Ca$_2$Bi$_2$SbPO$_8$ [Cm, #8] | r2SCAN meta-GGA | heat of formation -1.88 eV atom⁻¹
Y$_2$Ni$_6$B [Fm-3m, #225] | MACE-MPA-0 (machine-learned potential) | cell volume per atom 13.5 Å3/atom
MgCu$_2$V$_2$O$_8$ [C2/m, #12], vanadium-site Hf, sublattice concentration 1/4 | r2SCAN meta-GGA (remark: not the ground state) | density of states within about 0.4 eV of the Fermi energy 0.117 states/eV per atom | spin polarization P close to the Fermi level 92.27 % | total magnetization of the cell 3 μB | highest spin moment of any atom 0.635 μB
ordered InTe$_{0.5}$Se$_{0.5}$ [P-3m1, #164], freestanding sheet, number of layers: 2 | r2SCAN+D3(BJ) | calculated minimum direct energy gap 1.356 eV
Ba$_2$Au$_2$Al$_6$Si$_3$ [I4mm, #107], neutral Al vacancy defect (4-fold site), 26-atom supercell, referenced to the pure elements | vdW-DF2 (remark: doubtful: it includes the strain energy of another functional's geometry) | ΔE$_f$ -0.23 eV
Pt3Cu7 [C2/m] | MEAM (force field) (remark: without LO-TO splitting) | top zone-centre optical mode 202 cm^-1
Mo$_2$Al [P-3m1, #164] | r2SCAN+SOC | calculated energy band gap 0.00 eV
LaRhNP [P4/nmm, #129], (100) surface plane, thickness t = 7.8 Å | r2SCAN meta-GGA | mean nearest-neighbor separation 2.034 Å | distance between the top and bottom atomic planes of the slab 6.055 Å | minimum atomic pair distance r$_{min}$ 1.688 Å
AuAg$_3$In [R3m, #160], (11-20) surface plane, thickness t = 5.9 Å | DFT (PBEsol) | calculated energy band gap 0.00 eV
V$_2$WFe [Fm-3m, #225], (110) surface plane, thickness t = 6.2 Å | DFT (PBEsol) (remark: doubtful) | net magnetic moment μ 0.16 μB/atom
RhCu$_8$ [I4/mmm, #139] | DFT (PBEsol) | density of states within about 0.4 eV of the Fermi energy 0.478 states/eV per atom
HfZrCTe [P-3m1] | HSE06 hybrid DFT (remark: doubtful: it includes the strain energy of another functional's geometry) | heat of formation -1.03 eV atom⁻¹
MgInVO4 [Imma] | PBEsol+DMFT | max. long-lived d moment (PM state) 1.964 μB | maximum short-time (τ = 0) d-shell moment 2.148 μB
MgIrZn$_2$O$_6$ [R3, #146], neutral Ir vacancy defect, 40-atom supercell | HSE06 hybrid DFT (remark: doubtful: the run may have ended in a false, metastable or unconverged electronic or spin state) | density of states within about 0.4 eV of the Fermi energy 0.318 states/eV per atom
Hf2Cu3Ga [Fmmm], Ag substituting for Cu (site 1 of 2), 16.7% Ag | r2SCAN meta-GGA | lattice constant a 5.992 Å | lattice parameter b 8.553 Å | lattice parameter c 14.94 Å | average nearest-neighbor distance at the 3-coordinate dopant site 2.555 Å | volume change per atom 2.936 %
Ta$_2$WMoN$_4$ [P2/m, #10], neutral Ta vacancy defect (site 2 of 2), 32-atom supercell | BEEF-vdW | density of states within about 0.4 eV of the Fermi energy 0.362 states/eV per atom
H$_2$HgNCl [Pmma, #51], freestanding sheet, number of layers: 2 | r2SCAN+D3(BJ) | electron affinity χ 6.23 eV
PdN2O6 [P21/c], sheet, 1 layer | v2-sregTM | ionisation energy 7.09 eV
WMnFeAl [F-43m, #216], (110) surface plane, thickness t = 4.1 Å | r2SCAN meta-GGA | net magnetic moment μ 1.00 μB/atom
Mg$_4$Pd$_2$Sn$_5$ [P2/m, #10] | revTPSS | density of states within about 0.4 eV of the Fermi energy 0.389 states/eV per atom
Y$_6$In$_3$O$_2$ [I4/mmm, #139], (101) surface plane, thickness t = 9.1 Å | r2SCAN+rVV10 | E$_{vac}$ − E$_F$ 2.76 eV
Ni5Al, (010) film, about 11 Å thick ({110} on the underlying cubic axes), with Co for the outermost Ni | HSE06 hybrid DFT (remark: doubtful) | E$_{vac}$ − E$_F$ 4.27 eV
Mg2GeO4 [P-3m1] | PBEsol0 | cell volume per atom 10.8 Å3/atom; vs expt.: Mg2GeO4 (Fd-3m): volume 10.01 Å³/atom (diffraction)
KTaO$_3$ (potassium metatantalate) [C2/m, #12], neutral K vacancy defect, 30-atom supercell | r2SCAN meta-GGA | calculated width of the largest electronic gap close to E$_F$ 3.263 eV | calculated occupied-unoccupied gap 0.915 eV; vs expt.: undoped KTaO3 (perovskite, Pm-3m): band gap 3.5 eV (approximate)
Ga$_2$Se$_2$Te [I4$_1$md, #109], Te-site Bi, sublattice concentration 1/6 | DFT (PBEsol) | total magnetization of the cell 1 μB | highest spin moment of any atom 0.325 μB
β-Co2As2O7 [C2/m] | r2SCAN+rVV10 (remark: doubtful) | conduction-band effective mass 7.71 m_0
RbLiRuF$_6$ [P312, #149], (11-20) surface plane, thickness t = 5.3 Å | HSE06 hybrid DFT (remark: doubtful: the run may have ended in a false, metastable or unconverged electronic or spin state) | net magnetic moment μ 0.22 μB/atom
ZrAu$_2$ [I4/mmm, #139], (100) surface plane, thickness t = 7.1 Å | MACE-MPA-0 (machine-learned potential) | surface energy σ 1.50 J/m²
CsRb$_3$Te$_2$Cl$_8$Br$_4$ [P-4m2, #115] | TM (remark: doubtful: it includes the strain energy of another functional's geometry) | mixing energy relative to Cs$_2$TeCl$_4$Br$_2$ and Rb$_2$TeCl$_4$Br$_2$ in the I4/mmm structure 0.922 meV atom⁻¹
Sr$_2$CaP$_4$ [Fdd2, #43], (010) surface plane, thickness t = 12.8 Å | SCAN (remark: doubtful: it includes the strain energy of another functional's geometry) | surface energy σ 0.58 J/m²
Sr$_8$Cu$_7$Pd [P-6m2, #187], far configuration | HSE06 hybrid DFT (remark: doubtful: it includes the strain energy of another functional's geometry) | energy change ΔE on forming the pair from isolated defects 0.086 eV
HfNbS$_2$Te$_2$ [P2/m, #10], freestanding sheet, layer number N = 1 | r2SCAN+D3(BJ) | heat of formation -1.04 eV atom⁻¹